DFT results

[DFT-r2SCAN] Pd3Pt2 in No. 139 (remark: without LO-TO splitting): highest phonon wavenumber at q = 0 (without LO–TO splitting) = 203 cm⁻¹
[DFT-PBEsol] ordered Nb0.4Ta0.6 in No. 12: cell volume per atom = 17.6 Å³/atom
[DFT-PBEsol] RuSi in F-43m: cell volume per atom = 18.2 Å³/atom
[DFT-r2SCAN] ZnMn2V in No. 123 (remark: doubtful): cell volume per atom = 14.0 Å³/atom
[DFT-PBEsol] D019 GaFe3: cell volume per atom = 11.5 Å³/atom [experiment: GaFe3 (Pm-3m): volume 12.67 Å³/atom (diffraction)]
[DFT-r2SCAN] PbMgSr2Te4 in No. 10: cell volume per atom = 34.3 Å³/atom
[r2SCAN+D3(BJ)-ATM] BaCaHf2O6 in Imm2 (remark: doubtful: it includes the strain energy of another functional's geometry): formation enthalpy = -3.65 eV atom⁻¹
[DFT-r2SCAN] LiVOsSn in F-43m: formation enthalpy = -0.25 eV atom⁻¹
[PET-OMAD-S (machine-learned potential)] IrCuZnSn in I-4m2: C44 = 56.91 GPa, polycrystalline Poisson's ratio ν (Hill average) = 0.371, longitudinal wave velocity of the polycrystalline aggregate = 4.236 km/s, aggregate shear-wave velocity VS = 1.918 km/s, Debye temperature (elastic) = 262.8 K
[DFT-HSE06] wurtz-stannite CdAg2SiS4, (010) plane strained biaxially by +0.8%: lowest zone-center optical phonon frequency (negative if imaginary) = 35.97 cm⁻¹
[TM] Co7Mn in No. 225: formation enthalpy = 0.02 eV atom⁻¹
[DFT-PBEsol] Mg2Hg2S3Se in R3m (remark: without LO-TO splitting): highest phonon wavenumber at q = 0 (without LO–TO splitting) = 353 cm⁻¹